## InGaS3 (R3c)
PET-OMat-S (machine-learned potential) results
volume: 20.8 Å³ per atom

## ordered Sn₀.₅Ge₀.₅SeS (#5)
GGA-PBEsol results
mean electron effective mass: 0.24 electron masses

## In2PSb (P3m1)
GGA-PBEsol results
volume: 29.6 Å³ per atom

## ordered In₀.₅Al₀.₅P₀.₅Sb₀.₅ (#25)
revTPSS results
computed widest gap near the Fermi level: 0.367 eV
computed gap between filled and empty levels: 0.367 eV

## ordered Cd₀.₂Zn₀.₈S₀.₂Se₀.₈ (#44)
SCAN results
computed smallest direct gap: 1.728 eV

## ScIn3N4 (Pm-3m)
PET-OMat-S (machine-learned potential) results
volume: 12.7 Å³ per atom

## Sr₃Zr₂SnO₉ (#65)
r²SCAN results
volume: 14.0 Å³ per atom

## ZrTiO4 (Pmma), (100) surface, 7.8 Å film
GGA-PBEsol results
surface energy: 0.78 J/m²

## InBi, (100) film, about 10 Å thick
GGA-PBE results
lattice constant a: 4.949 Å
lattice constant b: 5.083 Å
mean distance to the nearest neighbour: 3.165 Å
height between the outermost atoms: 7.341 Å

## (100) ordered Ga₀.₂Al₀.₈Sb surface (#44), 6.5 Å slab
r²SCAN results
remark: doubtful: it includes the strain energy of another functional's geometry
surface energy: 0.67 J/m²

## rock-salt SnSe (Fm-3m), (001) surface, 6.0 Å film
GGA-PBEsol results
ionization potential: 4.30 eV
experiment: SnSe (orthorhombic (GeS-type, Pnma)): ionisation energy = 4.92 eV ((100) face, XPS secondary cut-off)

## (100) ordered In₀.₆Ga₀.₄P₀.₆As₀.₄ surface (#44), 6.2 Å slab
RPBE results
electron affinity: 4.43 eV

## La2CeIr9 (R3m)
WC results
remark: doubtful: the average over energy may be far from the value at the Fermi level itself, and can even change the other way
density of states within about 0.4 eV of the Fermi level: 1.176 states/eV per atom

## (001) Rh surface (#225), 9.5 Å slab
GGA-PBE results
work function: 5.11 eV
experiment: Rh (fcc, Fm-3m): work function = 4.75 eV (polycrystal)

## LuScOs₄ (#186)
r²SCAN results
density of states within about 0.4 eV of the Fermi level: 0.849 states/eV per atom
energy of mixing from LuOs2 and ScOs2 in the P63/mmc structure: 2.523 meV/atom

## (110) face-centered cubic Au surface, 13.3 Å slab
revPBE results
computed band gap: 0.00 eV
experiment: bulk Au (Fm-3m): band gap = 0 eV (a metal, no gap)

## (111) RuAg₂ surface (#225), 7.2 Å slab
GGA-PBEsol results
work function: 4.88 eV

## Sn3ZnO4 (Pmm2), sheet, 1 layer
r2SCAN+D3(BJ) results
remark: doubtful
ionization potential: 5.12 eV

## ScAlN2 (P-6m2)
GGA-PBE results
remark: doubtful: it includes the strain energy of another functional's geometry
formation energy: -1.38 eV per atom

## In₂Ga₃AlN₆ (#8)
LDA results
remark: doubtful: it includes the strain energy of another functional's geometry
formation energy: -0.62 eV per atom

## rhombohedral BN, 2D sheet, layer count 1
LDA results
electron affinity: 1.53 eV
experiment: BN (cubic, F-43m): electron affinity = -0.3 eV

## geikielite (MgTiO₃), (0001)-oriented surface, 18.7 Å slab
vdW-DF-cx results
remark: doubtful: it includes the strain energy of another functional's geometry
surface energy: 2.14 J/m²

## zircon-type HfSiO₄
GGA-PBE results
lattice constant a: 6.621 Å
lattice constant c: 6.006 Å
density: 6.826 g/cm³
mean distance to the nearest neighbour: 1.720 Å
mean distance from Hf to its 8 nearest neighbours: 2.199 Å
experiment: a = 6.572, c = 5.963 Å (hafnon (zircon type), synthetic), density = 7 g/cm³ (tetragonal, 298 K)

## WAl₅ (#182), V_{Al}⁰ (site 1 of 3), 48-site supercell, μ_W at the W-rich limit
r²SCAN results
remark: doubtful
formation energy: 1.63 eV

## Hf3ZrS12, sheet
GGA-PBEsol results
energy of mixing from ZrS3 and HfS3 as such sheets: 0.093 meV/atom

## Bi₂InSbTe₆ (#8), 2D sheet, 2 monolayers
LDA results
hole mass (harmonic mean over directions): 0.282 m_e

## ordered Hf₀.₅Zr₀.₅N (#51), C_{N} (next to 4 Hf and 2 Zr), 1/16 substitution
GGA-PBE results
density of states within about 0.4 eV of the Fermi level: 0.245 states/eV per atom

## MoPt₂, film with its surfaces parallel to the (001) planes, ~12 Å thick, outermost Pt replaced by Ag
r2SCAN+rVV10 results
work function: 4.69 eV

## (001) K₃Cl₂Br surface (#71), 13.8 Å slab
GGA-PBE results
computed smallest direct gap: 4.188 eV

## (112̄0) ordered AlP₀.₂As₀.₈ surface (#160), 8.0 Å slab
GGA-PBE results
electron affinity: 4.23 eV

## ordered CuS₀.₅Te₀.₅ (#99), Sb_{S}, with 12.5% antimony
r2SCAN+D4 results
density of states within about 0.4 eV of the Fermi level: 0.479 states/eV per atom

## Li3InCo2O6 (C2/m)
LDA results
mean electron effective mass: 1.73 electron masses